DFT results

1. praseodymium indium selenide PrInSe$_{2}$ [Amm2]: HSE06 atomic volume 25 A^3/atom
2. rock salt BaTe, -1.5% biaxial strain in the (001) plane: PBEsol E$_{strained}$ − E$_{unstrained}$ 5.860 meV per atom, half-trace of the in-plane stress tensor (compression negative) -1.425 GPa
3. V5TaIr2 [P-4m2]: PBEsol elastic stiffness constant C$_{33}$ 468.7 GPa, elastic stiffness constant C$_{44}$ 104.8 GPa, isotropic Poisson ratio (VRH) 0.287, longitudinal sound velocity v$_{l}$ (polycrystalline) 5.901 km s⁻¹, transverse elastic wave velocity in the polycrystal 3.228 km s⁻¹, θ$_{D}$^el 446.0 K
4. B3 BeSe, +2.4% biaxial strain in the (111) plane, other dimensions held: r2SCAN calculated bandgap energy 3.1 eV; vs experiment: unstrained BeSe (F-43m): band gap 4.0 eV
5. H2 Li1 N1 [P$\bar{4}$2$_{1}$m]: LDA (remark: doubtful: it relaxed to a cell whose proportions differ from the given one's by over 8%; without LO-TO splitting) highest optical phonon frequency at Γ 3135 cm⁻¹; vs experiment: H2 Li1 N1 (tetragonal lithium amide, I-4): highest zone-centre phonon 3324 cm⁻¹ (powder, Raman microscopy)
6. As3 Bi2 Sb4 Se3 [P$\bar{1}$]: r2SCAN bulk modulus B 46 GPa
7. sodium silver gallium telluride NaAgGa$_{2}$Te$_{4}$ [I$\bar{4}$]: WC lowest Γ-point phonon frequency excluding acoustic modes (imaginary reported as negative) 22.00 cm⁻¹
8. H2 I1 K1 [Pmmn]: PBEsol0 calculated smallest valence-to-conduction band gap at the same k-point 6.034 eV
9. cubic HgTe [F$\bar{4}$3m], -1.2% biaxial strain in the (001) plane: CAM-B3LYP atomic volume 35 A^3/atom; vs experiment: unstrained HgTe (F-43m): volume 33.70 Å³/atom (diffraction)
10. lutetium zirconium fluoride LuZrF$_{6}$ [Fm$\bar{3}$m]: LDA atomic volume 18 A^3/atom
11. tantalum cobalt silicide Ta$_{8}$CoSi$_{3}$ [P422]: LDA mean density of states in a window of roughly ±0.4 eV centred on E$_{F}$ 0.666 states/eV per atom
12. hafnium osmium phosphide HfOsP [P$\bar{6}$2m]: PBEsol mean density of states in a window of roughly ±0.2 eV centred on E$_{F}$ 0.574 states/eV per atom